KAlGeO4 in P31c, Bi on the Ge site, 1 in 6 by LDA → calculated maximum bandgap in the neighbourhood of the Fermi energy 2.310 eV, calculated HOMO-LUMO gap 0.460 eV
InGaN2 in Pmc21 by HSE06@PBE → calculated maximum bandgap in the neighbourhood of the Fermi energy 1.392 eV, calculated HOMO-LUMO gap 1.392 eV [experiment: In0.5Ga0.5N (alloy, wurtzite, P63mc): band gap = 1.75 eV (film, 295 K, optical absorption)]
Al6Sb5As in Pm, Te on the Sb site (site 2 of 5), 1 in 10 by r2SCAN+D4 → calculated maximum bandgap in the neighbourhood of the Fermi energy 1.128 eV, calculated HOMO-LUMO gap 0.000 eV
Li4Zn4AsP3 in P-43m, Al on the Zn site, 1 in 8 by BLYP+D3(BJ) → calculated maximum bandgap in the neighbourhood of the Fermi energy 1.096 eV, calculated HOMO-LUMO gap 0.000 eV
wurtzite cadmium telluride in P63mc by PBE → calculated maximum bandgap in the neighbourhood of the Fermi energy 0.590 eV, calculated HOMO-LUMO gap 0.590 eV [experiment: CdTe (P63mc): band gap = 1.47 eV (film, UV-Vis absorption)]
Ag2PbO2 (silver plumbite) in C2/c, N on the O site, 12.5% N by AM05 (remark: doubtful: the moment doesn't fit the electron count, so bands are partly filled on this k-mesh) → calculated maximum bandgap in the neighbourhood of the Fermi energy 1.014 eV, calculated HOMO-LUMO gap 0.000 eV
wurtzite AlP in P63mc, Sb substituting for P, 1 in 18 by r2SCAN → calculated maximum bandgap in the neighbourhood of the Fermi energy 2.105 eV, calculated HOMO-LUMO gap 2.105 eV [experiment: undoped AlP (phase not stated): band gap = 2.45 eV (approximate)]
CoIrCl6, 2D sheet by HSE06 → calculated maximum bandgap in the neighbourhood of the Fermi energy 2.336 eV, calculated HOMO-LUMO gap 2.336 eV
WMoS3Te in P3m1, neutral Te-on-S antisite defect (site 1 of 3), 24-atom cell by LDA → calculated maximum bandgap in the neighbourhood of the Fermi energy 0.387 eV, calculated HOMO-LUMO gap 0.387 eV
GaAlN2 in P3m1, Zn substituting for Ga, 1 in 9 by PBE → calculated maximum bandgap in the neighbourhood of the Fermi energy 2.576 eV, calculated HOMO-LUMO gap 0.000 eV
GaP in P3m1, Ge substituting for P, 1 in 18 by PBE → calculated maximum bandgap in the neighbourhood of the Fermi energy 1.041 eV, calculated HOMO-LUMO gap 0.000 eV [experiment: undoped GaP (sphalerite): band gap = 2.3 eV]
Al8As7Sb in Pm, neutral Sb-on-As antisite defect (site 6 of 7), 32-atom cell by r2SCAN → calculated maximum bandgap in the neighbourhood of the Fermi energy 1.567 eV, calculated HOMO-LUMO gap 1.567 eV